1. Ba-Au-Ga compound BaAuGa3 in I4mm: LDA cell volume per atom 21.3 A^3/atom
2. PbSiAs2 in I-42d: TPSS cell volume per atom 24.8 A^3/atom
3. WC-type ZrTe, under biaxial strain of +2.4% in the (10-10) plane: mBEEF cell volume per atom 24.2 A^3/atom [observed: unstrained ZrTe (P-6m2): volume = 23.68 Å³/atom (diffraction)]
4. Sr-Ti-Pt compound SrTiPt2 in Cmmm: PBEsol cell volume per atom 19.2 A^3/atom
5. RhCu2Al2 in P3m1: HSE06 cell volume per atom 14.5 A^3/atom
6. scandium ruthenium cobalt carbide (ScRuCo2C) in P4/mmm, under biaxial strain of +2% in the (001) plane: PET-OMat-S (machine-learned potential) cell volume per atom 12.3 A^3/atom
7. GePb2Te3 in P-3m1, at p = 2 GPa: PET-OMAD-S (machine-learned potential) cell volume per atom 29.5 A^3/atom
8. Mo-Pt compound MoPt3 in Pmmn, under biaxial strain of +1.6% in the (100) plane: MEAM (force field) cell volume per atom 15.1 A^3/atom
9. Nb in Fddd, under biaxial strain of +1.5% in the (010) plane: EAM (force field) cell volume per atom 18.6 A^3/atom [observed: unstrained Nb (Im-3m): volume = 18.07 Å³/atom (diffraction)]
10. La2Pd2GeAs in P-6m2, at p = 2 GPa: BEEF-vdW cell volume per atom 22.7 A^3/atom
11. Y2Se2S in P-1: PBEsol cell volume per atom 26.8 A^3/atom
12. AuCu2Ag in Pmmm: r²SCAN cell volume per atom 14.5 A^3/atom